compound  symmetry  theory  average volume per atom [Å3/atom]  experiment
Au3Ag2  #139  r2SCAN  17.4  -
MgSnPAs  #9  HSE06  26.2  -
perovskite LaNiO3  #167  r2SCAN  11.1  volume = 11.25 Å³/atom (diffraction)
MgYPd5AsP  P4mm  r2SCAN  16.4  -
In4Cu4BiSb3  #215  PBEsol  22.0  -
CoPtNiAl  R3m  MACE-MPA-0 (machine-learned potential)  13.2  -
W5Ag  #65  r2SCAN+SOC  16.2  -
ZrAu2  #139  LDA  17.8  -
Zr6MnPb2  #189  PET-OMat-S (machine-learned potential)  22.2  -
Hf5CuZn4  #123  MACE-MPA-0 (machine-learned potential)  17.7  -
Cs2CaI2Cl2  #139  PBEsol  44.9  -
Mg4ZnNi3O8  #187  SevenNet-0 (machine-learned potential)  11.5  -
BaCuAlSi2  I-4m2  PET-MAD-S 1.6 (machine-learned potential)  19.8  -
MnRhCoGa  #216  r2SCAN  12.8  -
CaTaNi4Pd2  #115  N12  13.9  -
BeNa2SnSe4  #121  r2SCAN  26.4  -